HSE06 run on Pb2NbO2(SeO3)2Cl (P21) finished: mean atomic volume = 17.3 Å³/atom; vs observed: volume 16.40 Å³/atom (293 K, diffraction)
r2SCAN run on orpiment (diarsenic trisulfide) finished: mean atomic volume = 25.7 Å³/atom; vs observed: volume 23.38 Å³/atom (diffraction)